crystal & space group & system & theory & remark & calculated band gap [eV] & measured \\
\hline
dicalcium stannide & P6$_3$/mmc, #194 & at the lattice parameters of Ca$_2$Ge & DFT (r2SCAN) & - & 0.00 & unstrained Ca2Sn (Pnma): band gap = 0.9 eV (298 K) \\
PbGe$_2$SiTe$_5$ & P3m1, #156 & - & DFT-LDA & - & 0.00 & - \\
ordered Hf$_{0.25}$Ti$_{0.75}$O$_2$ & P2, #3 & +2% axial strain in the [001] direction & DFT-LDA & - & 2.56 & - \\
CsCNS & Pnma & +2.4% shear strain between [010] and [001] & PW91 & - & 4.23 & - \\
BaHfGe2Cl & Cc & -2.4% uniaxial strain along [100] & DFT (PBEsol) & - & 0.00 & - \\
Be$_4$TeO$_7$ & F$\bar{4}$3m, #216 & biaxially strained by -1% in the (111) plane & DFT (r2SCAN) & - & 2.26 & - \\
Ga5P3As2 & Cm & - & PBE+D3(BJ) & - & 1.33 & GaAs0.4P0.6 (alloy, F-43m): band gap = 2.1 eV (300 K) \\
ScCo$_4$Al$_8$ & I4/mmm, #139 & +1.6% biaxial strain in (110), no Poisson relaxation & DFT (PBEsol) & - & 0.00 & - \\
paraelectric lithium niobate & R$\bar{3}$c, #167 & - & PBE0@PBE & - & 5.13 & LiNbO3 (R3c): band gap = 4.0 eV (approximate value) \\
ordered Mg$_{0.5}$Zn$_{0.5}$O & Cm, #8 & biaxially strained by -0.75% in the (001) plane & DFT-LDA & - & 2.08 & Mg0.5Zn0.5O (alloy, P63mc): band gap = 4.5 eV (film) \\
Cr3Si & Fm-3m & +3% biaxial strain in the (110) plane & DFT (PBE) & doubtful & 0.00 & unstrained Cr3Si (A15, Pm-3n): band gap = 0 eV (metallic, no gap) \\
WPt$_3$ & I4/mmm, #139 & - & revTPSS & - & 0.00 & - \\
RuFeTe2Se2 & P2/m & +1.5% biaxial strain in the (100) plane, other dimensions held & DFT-LDA & - & 0.00 & - \\
IrPt$_3$Si$_4$ & Pm, #6 & biaxially strained by -1.2% in the (010) plane & DFT (PBE) & - & 0.00 & - \\
CuAu-I-type GaSb$_{0.5}$As$_{0.5}$ & - & - & DFT-LDA & - & 0.00 & GaSb0.5As0.5 (alloy, F-43m): band gap = 0.81 eV \\
TiGe & F-43m & - & DFT (r2SCAN) & - & 0.42 & - \\
Ge$_3$C & P$\bar{4}$m2, #115 & - & revPBE & - & 0.00 & - \\
copper(I) sulfide & Fm$\bar{3}$m, #225 & - & DFT (PBE) & - & 0.00 & Cu2S (chalcocite, orthorhombic): band gap = 1.2 eV (direct) \\
Sn$_2$Ge$_2$Se$_5$S$_3$ & - & 2D form, +2.4% in-plane biaxial strain & DFT (PBE) & - & 0.53 & - \\
hafnium oxide & - & 2D form & HSE06@PBE & - & 5.17 & - \\
ordered MoS$_{0.5}$Se$_{1.5}$ & P2/m, #10 & - & PBE+D3(BJ) & - & 0.67 & - \\
MgScLuO$_4$ & I4mm, #107 & - & hybrid DFT (HSE06) & - & 4.22 & - \\
NaLaSn$_2$O$_6$ & Fm$\bar{3}$m, #225 & at 10 gigapascals & HSE06@PBE & - & 4.21 & - \\
Ge2SbInTe5 & P3m1 & +2.4% biaxial strain in the (0001) plane, other dimensions held & DFT (r2SCAN) & - & 0.00 & - \\
cubic Rb$_2$KInF$_6$ & - & - & DFT (PBEsol) & - & 5.39 & - \\
OsSnO & Pmn2$_1$, #31 & - & HSE06@PBE & doubtful: the step to a band edge, which was taken from another method's bands, may not hold here & 1.30 & - \\
Mg$_4$Cd$_3$O$_7$ & R$\bar{3}$m, #166 & - & DFT (PBEsol) & - & 0.76 & - \\
NaMgAlS$_3$ & C2/c, #15 & - & mBJ & - & 3.44 & - \\
SrAg2ZrSn2 & R3m & +1.6% biaxial strain in the (0001) plane & WC & - & 0.00 & - \\
MoTeO$_6$ & Pmn2$_1$, #31 & - & LAK & - & 0.00 & - \\
Al$_{12}$PbSn & P4/mmm, #123 & at 6 gigapascals & DFT-LDA & - & 0.00 & - \\
Pb$_2$ZrSnO$_6$ & R3m, #160 & biaxially strained by +1.6% in the (0001) plane & PBE0@PBE & doubtful: the step to a band edge, which was taken from another method's bands, may not hold here & 5.09 & - \\